DFT results

v2-sregTM gives Rb2NaMgF6 (Fm-3m) a D(E) averaged from about 0.4 eV below to about 0.4 eV above E_F of 1.421 states/eV per atom.
r2SCAN predicts that a neutral oxygen-site vacancy (site 2 of 3) in Ruddlesden–Popper Sr2LaMn2O7 (supercell size: 48 atoms) has an average outward movement of the atoms coordinating the defect site of 0.084 angstrom and a largest displacement of a host atom of 0.247 angstrom.
BEEF-vdW predicts that a neutral lanthanum-on-aluminum antisite defect in La2AlSi2 (P4/mbm) (supercell size: 30 atoms) has a D(E) averaged from about 0.4 eV below to about 0.4 eV above E_F of 0.523 states/eV per atom.
In the lab, Ag (Fm-3m) shows a band gap of 0 eV (a metal, no gap). PBEsol+D3(BJ) predicts that 3C-metallic silver has a calculated bandgap energy of 0.00 eV.
r2SCAN+rVV10 gives the (101) surface of IrNiSn4 (P4/mmm) (3.6 Å thick film) (remark: doubtful) a D(E) averaged from about 0.2 eV below to about 0.2 eV above E_F of 0.634 states/eV per atom.
PBEsol gives Cs2SiH2F4 (C2/m) a G_H of 8.29 GPa, an E_VRH of 21.88 GPa, a polycrystalline Poisson's ratio ν (Hill average) of 0.319, a longitudinal acoustic velocity (polycrystalline average) of 2.782 km s⁻¹ and a v_t (polycrystal) of 1.434 km s⁻¹.
WC gives Nb2AlC MAX phase (P6_3/mmc) a D(E) averaged from about 0.4 eV below to about 0.4 eV above E_F of 0.376 states/eV per atom.
SOGGA predicts that the (010) surface of Cd3SeTe2 (Cc) (13.5 Å thick film) has an electron affinity (EA) of 4.20 eV.